| compound | space group | case | theory | remark | result | measured |
|---|---|---|---|---|---|---|
| perovskite RbCaH3 | - | - | G0W0 with the Bethe-Salpeter equation (from r2SCAN) | - | calculated optical energy gap from BSE on top of G0W0 5.39 eV; G0W0-BSE energy of the first direct exciton 5.40 eV; calculated binding energy of the exciton associated with the optical gap 0.81 eV | - |
| ErNi2B2 (erbium nickel boride) | C2/c, no. 15 | - | DFT-PBE | - | V/N 12.2 Å³/atom | - |
| CdAl3P3Se | P3m1, no. 156 | - | a fit to the RPA's screening (on r2SCAN's bands) | - | range-separation parameter 1.21 Å⁻¹ | - |
| ZnAs2 (zinc arsenide) | I4122, no. 98 | - | DFT (r2SCAN) | - | ρ 5.55 g/cc; E_coh 2.55 eV per atom | ZnAs2 (P21/c): density = 5.08 g/cm³ |
| Ti2SF | P-6m2 | - | DFT-PBE | - | V/N 15.7 Å³/atom | - |
| KLiSiF6 | P312, no. 149 | - | DFT (r2SCAN) | - | V/N 13.5 Å³/atom | - |
| KNdRu4P4 (potassium neodymium ruthenium phosphide) | P4/mmm, no. 123 | - | DFT (r2SCAN) | 4f levels left out | calculated electronic band gap 0.00 eV | - |
| NaGaV2Cl6 | P312 | - | r2SCAN+U | - | ρ 2.83 g/cc | - |
| Ag2BeBr4 (silver beryllium bromide) | I-42m, no. 121 | - | hybrid DFT (HSE06) | - | calculated smallest valence-to-conduction band separation at the same k-point 3.74 eV | - |
| PbO (lead oxide) | Cmcm, no. 63 | - | hybrid DFT (HSE06) | - | calculated smallest valence-to-conduction band separation at the same k-point 2.93 eV | PbO (P4/nmm): smallest direct gap = 2.84 eV (300 K, optical absorption) |
| KNiCuP2 (potassium nickel copper phosphide) | P4/nmm, no. 129 | - | DFT (r2SCAN) | - | ρ 3.94 g/cc; E_coh 3.63 eV per atom; Fermi-level density of states 0.49 per eV per atom | - |
| K3AuGe4 | Pmmn | - | r2SCAN+rVV10 | - | V/N 29.6 Å³/atom | volume = 30.13 Å³/atom (diffraction) |
| SrMo2O4 (strontium molybdenum oxide) | Cmcm, no. 63 | - | r2SCAN+U | - | ΔHf -2.30 eV per atom | - |
| Nb2Si | I4/mcm | - | DFT (r2SCAN) | - | ρ 7.27 g/cc; E_compound − E_competing phases 25 meV/atom; E_coh 6.47 eV per atom; Fermi-level density of states 0.60 per eV per atom | - |
| MgSn(OH)6 | R3, no. 146 | - | r2SCAN+U+rVV10 | - | ΔHf -1.57 eV per atom | - |
| Cs2KMnF6 | I4/mmm | - | DFT-PBE | - | calculated smallest valence-to-conduction band separation at the same k-point 0.78 eV | - |
| K3PtH5 (potassium platinum hydride) | P4/mbm, no. 127 | - | DFT (r2SCAN) | - | ΔHf -0.44 eV per atom | - |
| Cd3GaSb3 (cadmium gallium antimonide) | P21/c, no. 14 | - | r2SCAN+rVV10 | - | calculated electronic band gap 0.24 eV | - |
| FeInS3 (iron indium sulfide) | Cmcm, no. 63 | - | DFT (r2SCAN) | - | ρ 4.33 g/cc; E_coh 3.77 eV per atom | - |
| KMoO3 (potassium molybdenum oxide) | Pm-3m, no. 221 | compare: mixture | PBEsol against the same mixture | - | PBEsol energy relative to the mixture of competing phases -28 meV/atom | - |
| PbLu2Se4 (lead lutetium selenide) | P2/m, no. 10 | - | r2SCAN+rVV10 | - | V/N 28.4 Å³/atom | - |
| Na4Co2Ge3O10 | C2/m, no. 12 | - | r2SCAN+U | - | ρ 4.80 g/cc; E_compound − E_competing phases 34 meV/atom | - |
| PON | I212121, no. 24 | - | DFT-PBE | - | ρ 2.60 g/cc; E_compound − E_competing phases -46 meV/atom; E_coh 5.06 eV per atom | - |
| Lu-Th-Bi compound LuThBi | I4/mmm, no. 139 | - | r2SCAN+rVV10 | - | V/N 29.5 Å³/atom | - |
| EuSiF6 | P42/mcm, no. 132 | - | r2SCAN+rVV10 | - | ρ 4.92 g/cc; E_compound − E_competing phases 38 meV/atom; E_coh 5.33 eV per atom | - |
| InIr3S6 (indium iridium sulfide) | P2, no. 3 | - | DFT (r2SCAN) | - | ρ 8.60 g/cc; E_coh 4.64 eV per atom | - |
| AgCuBr2 | I-42d | - | HSEsol | - | calculated electronic band gap 1.88 eV | - |
| Na2SrP4O12 | P4/nbm, no. 125 | - | DFT (r2SCAN) | - | calculated electronic band gap 6.29 eV | - |
| Nd5Fe2O12 | C2 | - | r2SCAN+U | - | ρ 6.33 g/cc; E_compound − E_competing phases 61 meV/atom | - |
| LaLuAl2O6 (lanthanum lutetium aluminum oxide) | Imm2, no. 44 | - | DFT (r2SCAN) | - | V/N 10.5 Å³/atom | - |
| AuAlS2 (gold aluminum sulfide) | Fdd2, no. 43 | - | r2SCAN+rVV10 | - | calculated electronic band gap 2.55 eV | - |
| BaHf(BO3)2 | R-3c, no. 167 | - | hybrid DFT (HSE06) | - | calculated smallest valence-to-conduction band separation at the same k-point 6.59 eV | - |